## Ru₂CrGe in P4/mmm
DFT (r2SCAN) results
imaginary part of the interband dielectric function at 3 eV: 21
imaginary part of the interband dielectric function at 5 eV: 12

## LaNi₂GeP in P4/nmm
DFT (r2SCAN) results
compression modulus: 134 GPa

## Sr3Zn2Si4 in C2/m
DFT (r2SCAN) results
density of states at the Fermi level: 0.22 per eV per atom

## K₂MnCl₂F₄ in I4/mmm
r²SCAN+U shifted to the HSE06 gap results
energy at which direct absorption first reaches 1 per micrometre: 3.52 eV
calculated absorption onset energy minus bandgap: 0.35 eV
energy at which direct absorption first reaches 10 per micrometre: 3.55 eV
direct absorption coefficient at 589 nm: 0.00 per μm
η_max of an ideal 0.5 μm thick solar cell (direct transitions only): 1.3 %

## Zr₄BiSbP₂ in P6̄m2
DFT (r2SCAN) results
density of states at the Fermi level: 0.25 per eV per atom

## Al₂CO in Pna2₁
hybrid DFT (HSE06) results
calculated minimum direct band gap: 4.42 eV
calculated band-gap energy (incl. SOC): 3.93 eV

## BaSnO₃ in R3̄
DFT (r2SCAN) results
calculated minimum direct band gap: 3.84 eV
calculated band-gap energy (incl. SOC): 3.48 eV
observed: BaSnO3 (cubic perovskite, Pm-3m): smallest direct gap = 3.57 eV (single crystal, 300 K, STEM-EELS); BaSnO3 (perovskite, Pm-3m): band gap = 3.1 eV

## V3O4F2 in P-1
r²SCAN+U results
elastic modulus c11: 286 GPa
elastic modulus c12: 138 GPa
elastic modulus c13: 134 GPa
elastic modulus c22: 277 GPa
elastic modulus c23: 114 GPa
elastic modulus c33: 323 GPa